Within MACE-MPA-0 (machine-learned potential), Zn2HfSnO6 (space group R3) is found to have a stiffness matrix element C44 of 78.18 GPa, a VRH Poisson's ratio of 0.250, a longitudinal wave velocity of the polycrystalline aggregate of 5.689 km/s, an isotropic aggregate V$_{S}$ of 3.286 km/s and a Debye temperature derived from elastic moduli of 475.6 K. Within PET-OMat-S (machine-learned potential), PdCoNi$_{2}$ (space group #123) is found to have a stiffness matrix element C44 of 109.3 GPa. Within PET-OMat-S (machine-learned potential), Al$_{12}$MoNbTi$_{2}$ (space group #123) is found to have a stiffness matrix element C44 of 90.95 GPa, a VRH Poisson's ratio of 0.207, a longitudinal wave velocity of the polycrystalline aggregate of 7.458 km/s, an isotropic aggregate V$_{S}$ of 4.534 km/s and a Debye temperature derived from elastic moduli of 596.1 K. Ti (space group Fm-3m) was studied in WC, where its stiffness matrix element C44 equals 59.80 GPa. Within SevenNet-0 (machine-learned potential), LaLuAl2O6 (space group P-3m1) is found to have a stiffness matrix element C44 of 113.4 GPa. Within PET-OMAD-S (machine-learned potential), rutile-type SiO$_{2}$ is found to have a stiffness matrix element C44 of 236.2 GPa, a VRH Poisson's ratio of 0.208, a longitudinal wave velocity of the polycrystalline aggregate of 11.43 km/s, an isotropic aggregate V$_{S}$ of 6.935 km/s and a Debye temperature derived from elastic moduli of 1147 K. Experimentally, it has a C44 of 258 GPa (single crystal, Brillouin scattering), a Poisson's ratio of 0.217 (stishovite, 298 K, isotropic aggregate average from single-crystal elastic constants), a longitudinal speed of sound of 11.78 km/s (polycrystal, ultrasonic), a transverse speed of sound of 7.36 km/s (stishovite, 298 K, isotropic average from elastic moduli) and a Debye temperature of 1217 K (stishovite, 298 K, from elastic constants, from room-temperature elastic moduli). Within PBE, Pt is found to have a stiffness matrix element C44 of 65.38 GPa, a VRH Poisson's ratio of 0.395, a longitudinal wave velocity of the polycrystalline aggregate of 3.960 km/s, an isotropic aggregate V$_{S}$ of 1.649 km/s and a Debye temperature derived from elastic moduli of 222.2 K. When Pt (Fm-3m) is measured, the C44 is 76.5 GPa (single crystal, 300 K), the Poisson's ratio is 0.39, the longitudinal speed of sound is 3.96 km/s (polycrystal, 293 K), the transverse speed of sound is 1730 m/s (293 K) and the Debye temperature is 240 K (fcc). Within PET-OMat-S (machine-learned potential), Al$_{7}$YN$_{8}$ (space group #123) is found to have a stiffness matrix element C44 of 212.7 GPa. Within PET-OMat-S (machine-learned potential), NiAgCu (space group P3m1) is found to have a stiffness matrix element C44 of 41.49 GPa, a VRH Poisson's ratio of 0.339, a longitudinal wave velocity of the polycrystalline aggregate of 4.604 km/s, an isotropic aggregate V$_{S}$ of 2.275 km/s and a Debye temperature derived from elastic moduli of 319.6 K. WS$_{3}$ (space group #221) was studied in r2SCAN, where its stiffness matrix element C44 equals 24.31 GPa, its VRH Poisson's ratio equals 0.312, its longitudinal wave velocity of the polycrystalline aggregate equals 5.904 km/s, its isotropic aggregate V$_{S}$ equals 3.087 km/s and its Debye temperature derived from elastic moduli equals 350.0 K. NbScC$_{2}$ (space group #166) was studied in PET-OMat-S (machine-learned potential), where its stiffness matrix element C44 equals 165.2 GPa. Within SevenNet-l3i5 (machine-learned potential), RuGa$_{2}$ (space group #123) is found to have a stiffness matrix element C44 of 39.57 GPa, a VRH Poisson's ratio of 0.349, a longitudinal wave velocity of the polycrystalline aggregate of 4.960 km/s, an isotropic aggregate V$_{S}$ of 2.390 km/s and a Debye temperature derived from elastic moduli of 310.6 K. Experiment gives RuGa2 (orthorhombic TiSi2 type, Fddd) a Debye temperature of 450 K (ceramic, from elastic constants, ultrasonic pulse echo).